Ca$_{2}$SnGeS$_{4}$ (#10) by MS1 => calculated bandgap energy 1.5 eV
KNbO$_{2}$ (#160) by PET-OMat-S (machine-learned potential) => lowest zone-centre optic mode frequency (negative when imaginary) 115.2 cm⁻¹, lattice thermal conductivity at 300 K, averaged over x, y and z 21.29 W/(m·K), κ$_{lat}$ ⊥ c at 300 K 27.67 W/(m·K), c-axis phonon thermal conductivity κ$_{ph}$ at T = 300 K 8.533 W/(m·K), Tr(κ$_{L}$)/3 at 300 K with zero isotopic mass variance 21.61 W/(m·K)
Mg$_{3}$Sc$_{6}$Hf$_{2}$Ti (#65) by hybrid DFT (HSE06) => formation enthalpy 0.0 eV per atom
Fe$_{2}$CoZn (#99) by DFT (r2SCAN) => lowest zone-centre optic mode frequency (negative when imaginary) 181.6 cm⁻¹
RuPdSi (#216) by DFT-PBEsol (remark: without LO-TO splitting) => highest Γ-point phonon frequency 370 cm⁻¹
Ga$_{4}$As$_{2}$PSb (#82) by r²SCAN0 => calculated bandgap energy 2.0 eV
gamma-GeSi$_{2}$N$_{4}$, under 2.5 GPa pressure by DFT (r2SCAN) (remark: without LO-TO splitting) => highest Γ-point phonon frequency 966 cm⁻¹
MgYScAl (#216) by DFT-PBEsol => elastic-constant Debye temperature T$_{D}$ 398.6 K
AuIrO$_{2}$ (#194) by HISS (remark: doubtful) => hole eff. mass (directional harmonic avg.) 1.051 m_0
TaV$_{3}$Mo$_{4}$ (#47) by HISS => cell volume per atom 15 Å^3/atom
h-BN (P63/mmc), +2.4% shear strain between [11-20] and [0001] by DFT (LDA) => total energy per atom referenced to zero strain 0.099 meV atom⁻¹, σ$_{shear}$ 0.145 GPa
Hf$_{2}$ZrS$_{6}$ (#8) by AM05 (remark: doubtful: it includes the strain energy of another functional's geometry) => formation enthalpy -1.4 eV per atom
CoAg$_{2}$Cu (#123) by SCAN => near-Fermi-level density of states (DOS, window half-width ≈ 0.2 eV) 0.362 states/eV per atom, average Fermi velocity 6.311 10⁵ m/s, degree of spin polarisation around E$_{F}$ -24.66 %, largest single-site spin moment (m$_{max}$) 2.119 μB
VW$_{2}$ (#139), applied [001]–[110] shear of +4.5% by hybrid DFT (HSE06) (remark: without LO-TO splitting) => highest Γ-point phonon frequency 330 cm⁻¹
RbCeS$_{2}$ (#166), +1.2% axial strain in the [1-100] direction by hybrid DFT (HSE06) => cell volume per atom 30 Å^3/atom [measured: unstrained RbCeS2 (R-3m): volume = 29.77 Å³/atom (293 K, diffraction)]
Ag2Sc2S3Se (C2), +2% biaxial strain in the (001) plane, other dimensions held by DFT-PBEsol (remark: without LO-TO splitting) => highest Γ-point phonon frequency 331 cm⁻¹
SrSc$_{2}$HfO$_{6}$ (#148) by DFT-PBEsol => cell volume per atom 15 Å^3/atom
In$_{5}$GaP$_{4}$As$_{2}$ (#156) by DFT (LDA) => calculated bandgap energy 0.0 eV
Ag$_{2}$SI$_{4}$ (#87) by optB88-vdW (remark: without LO-TO splitting) => highest Γ-point phonon frequency 164 cm⁻¹
HgSiF$_{6}$ (#148) by HSE03 => cell volume per atom 14 Å^3/atom
Nb$_{2}$TaVC$_{2}$ (#8) by DFT-PBEsol => intrinsic resistivity at 300 K 23 μΩ·cm
AlNbO$_{4}$ (#216) by r²SCAN-L => cell volume per atom 24 Å^3/atom
Bi$_{2}$Se$_{2}$Te (#139) by SG4 (remark: without LO-TO splitting) => highest Γ-point phonon frequency 181 cm⁻¹ [measured: Bi2Se2Te (alloy, rhombohedral tetradymite, mixed Se/Te outer layers, R-3m): highest zone-centre phonon = 165 cm⁻¹ (Raman spectroscopy)]
O$_3$RuSb (R3c), with the lattice vectors of SbCrO$_3$ by SOGGA11 => near-Fermi-level density of states (DOS, window half-width ≈ 0.4 eV) 0.595 states/eV per atom
HgCd$_{2}$S$_{2}$Se (#119) by DFT (r2SCAN) => B$_{0}$ 57 GPa
Y10CuAu (I4/mmm) by PET-OMat-S (machine-learned potential) (remark: without LO-TO splitting) => highest Γ-point phonon frequency 137 cm⁻¹
Cu$_{3}$Sn (#194), under biaxial strain of +2% in the (0001) plane by OFR2 (remark: doubtful) => total energy per atom referenced to zero strain 5.591 meV atom⁻¹
PbSnSeS (#25), (100) biaxial strain, ε$_{∥}$ = +3%, ε$_{⊥}$ = 0 by AM05 => total energy per atom referenced to zero strain 14.12 meV atom⁻¹, direction-averaged in-plane stress σ$_{ip}$ (positive for tension) 2.671 GPa
ordered Mg$_{0.5}$Zn$_{0.5}$Hf (#99) by hybrid DFT (HSE06) => formation enthalpy -0.1 eV per atom
KLiGeF$_{6}$ (#149) by PET-MAD-S 1.6 (machine-learned potential) => G$_{H}$ 17.20 GPa, E$_{Hill}$ 44.03 GPa, elastic modulus C$_{11}$ 61.26 GPa, elastic modulus C$_{12}$ 23.02 GPa, elastic modulus C$_{13}$ 20.25 GPa, elastic modulus C$_{33}$ 52.17 GPa
famatinite Cu3SbS4 (I-42m), +0.8% biaxial strain in the (100) plane by PET-MAD-S 1.6 (machine-learned potential) => cell volume per atom 19 Å^3/atom [measured: unstrained Cu3SbS4 (I-42m): volume = 19.55 Å³/atom (diffraction)]
Zr$_{2}$Cu$_{2}$GeSiAs$_{2}$ (#115) by MN12-SX => calculated bandgap energy 0.0 eV